* RhPb2 (space group I4/mcm): r²SCAN electronic density of states near the Fermi level (within about 0.2 eV) 0.528 states/eV per atom
* beta-FeB: GGA-PBE electronic density of states near the Fermi level (within about 0.2 eV) 0.798 states/eV per atom, electron spin polarization in an energy window around E_F -72.16 %, maximum atom-resolved spin moment 1.233 Bohr magnetons; vs expt.: ordered moment 1.1 μB (for Fe, 4 K, magnetisation)
* Hf1 O6 Ru1 Sr2 (space group I4/m, tetragonal): GGA-PBE electronic density of states near the Fermi level (within about 0.2 eV) 0.284 states/eV per atom, electron spin polarization in an energy window around E_F -99.17 %, maximum atom-resolved spin moment 1.085 Bohr magnetons
* Pt1 Ru1 (space group P6̄m2, hexagonal): r²SCAN electronic density of states near the Fermi level (within about 0.2 eV) 1.340 states/eV per atom, mean Fermi velocity ⟨v_F⟩ 3.650 10⁵ m/s
* C1 N1 Nb1 Ti1 (space group R3m, rhombohedral), (112̄0) slab, 7.6 Å slab: GGA-PBEsol (remark: doubtful) electronic density of states near the Fermi level (within about 0.2 eV) 0.439 states/eV per atom
* C1 Hf1 N2 Ti2 (space group Imm2, orthorhombic), (0 1 0) slab, 6.5 Å slab: r²SCAN electronic density of states near the Fermi level (within about 0.2 eV) 0.356 states/eV per atom
* Cu2 S1 Te1 (space group P4mm, tetragonal), free-standing 2D crystal, 3 layers thick: PBE+D3(BJ) electronic density of states near the Fermi level (within about 0.2 eV) 0.635 states/eV per atom
* SrRu2As2 (space group I4/mmm), (100) surface, 6.3 Å film: GGA-PBEsol electronic density of states near the Fermi level (within about 0.2 eV) 0.643 states/eV per atom
* ullmannite-type NiSbSe, (0 0 1) slab, 6.0 Å slab: WC electronic density of states near the Fermi level (within about 0.2 eV) 0.742 states/eV per atom
* L12 TiPt₃, (1 1 1) slab, 9.0 Å slab: LDA electronic density of states near the Fermi level (within about 0.2 eV) 0.497 states/eV per atom
* hcp Ir (space group P63/mmc), (10-10) surface, 7.1 Å film: WC electronic density of states near the Fermi level (within about 0.2 eV) 1.424 states/eV per atom
* η2-AlCu, (0 1 0) slab, 6.0 Å slab: LDA (remark: doubtful) electronic density of states near the Fermi level (within about 0.2 eV) 0.342 states/eV per atom
* FeNi3ZnAl3 (space group P4mm), (110) surface, 6.2 Å film: GGA-PBE electronic density of states near the Fermi level (within about 0.2 eV) 0.622 states/eV per atom, electron spin polarization in an energy window around E_F -26.10 %, maximum atom-resolved spin moment 1.963 Bohr magnetons
* As2 Fe2 Sr1 (space group I4/mmm, tetragonal): LDA (remark: doubtful) electronic density of states near the Fermi level (within about 0.2 eV) 0.641 states/eV per atom
* C54-TiSi₂: LDA electronic density of states near the Fermi level (within about 0.2 eV) 0.376 states/eV per atom
* PdNi (space group R-3m), (11-20) surface, 8.1 Å film: GGA-PBE electronic density of states near the Fermi level (within about 0.2 eV) 1.727 states/eV per atom, electron spin polarization in an energy window around E_F -74.60 %, maximum atom-resolved spin moment 0.973 Bohr magnetons
* Fe2PtPd (space group Pmmm), (110) surface, 8.7 Å film: LDA electronic density of states near the Fermi level (within about 0.2 eV) 0.932 states/eV per atom, electron spin polarization in an energy window around E_F -63.77 %, maximum atom-resolved spin moment 3.056 Bohr magnetons
* Mo2 W1 (space group Cmmm, orthorhombic): r2SCAN+rVV10 electronic density of states near the Fermi level (within about 0.2 eV) 0.466 states/eV per atom
* Fe2 O3 (space group R3̄c, rhombohedral): LDA electronic density of states near the Fermi level (within about 0.2 eV) 0.801 states/eV per atom, electron spin polarization in an energy window around E_F -97.44 %, maximum atom-resolved spin moment 0.932 Bohr magnetons; vs expt.: Fe2 O3 (α, corundum, R-3c): ordered moment 5 μB (for Fe, approximate, neutron diffraction)
* rock-salt NbC, (0 0 1) slab, 11.2 Å slab: r²SCAN electronic density of states near the Fermi level (within about 0.2 eV) 0.346 states/eV per atom
* D019 Mg₃Sn, (0001) slab, 7.7 Å slab: LDA electronic density of states near the Fermi level (within about 0.2 eV) 0.587 states/eV per atom
* MnAu2Al (space group Fm-3m), (110) surface, 6.8 Å film: LDA electronic density of states near the Fermi level (within about 0.2 eV) 0.499 states/eV per atom, electron spin polarization in an energy window around E_F -22.02 %, maximum atom-resolved spin moment 4.114 Bohr magnetons
* Co1 Sc1 Se1 Te1 (space group P3m1, trigonal): LDA electronic density of states near the Fermi level (within about 0.2 eV) 0.767 states/eV per atom, mean Fermi velocity ⟨v_F⟩ 2.984 10⁵ m/s
* NaCl-type YSb: LDA electronic density of states near the Fermi level (within about 0.2 eV) 0.147 states/eV per atom
* B1 Ta1, (110) slab, t ≈ 11 Å, outermost Ta atoms replaced with Nb: GGA-PBE electronic density of states near the Fermi level (within about 0.2 eV) 0.504 states/eV per atom
* Mo1 Te8 Zr1 (space group P422, tetragonal), (1 0 0) slab, 19.7 Å slab: GGA-PBE electronic density of states near the Fermi level (within about 0.2 eV) 0.625 states/eV per atom
* Al2 Pt1 (space group I4/mcm, tetragonal): r²SCAN electronic density of states near the Fermi level (within about 0.2 eV) 0.349 states/eV per atom
* Co1 Mn2 Ni1 P2 (space group P2₁/m, monoclinic), (0 1 0) slab, 6.8 Å slab: GGA-PBEsol electronic density of states near the Fermi level (within about 0.2 eV) 0.730 states/eV per atom, electron spin polarization in an energy window around E_F -15.58 %, maximum atom-resolved spin moment 3.028 Bohr magnetons
* Sr1 Te6 Zr1 (space group Amm2, orthorhombic), free-standing 2D crystal, 1-layer-thick film: PBE+D3(BJ) electronic density of states near the Fermi level (within about 0.2 eV) 0.356 states/eV per atom
* Mo4 W3 (space group C2/m, monoclinic), (1 1 0) slab, 8.6 Å slab: r²SCAN electronic density of states near the Fermi level (within about 0.2 eV) 0.797 states/eV per atom
* Al6 V1 Y1 (space group I4mm, tetragonal), (1 0 0) slab, 4.0 Å slab: GGA-PBEsol electronic density of states near the Fermi level (within about 0.2 eV) 0.898 states/eV per atom
* TiVC2 (space group P4/mmm), (110) surface, 4.2 Å film: r²SCAN electronic density of states near the Fermi level (within about 0.2 eV) 0.415 states/eV per atom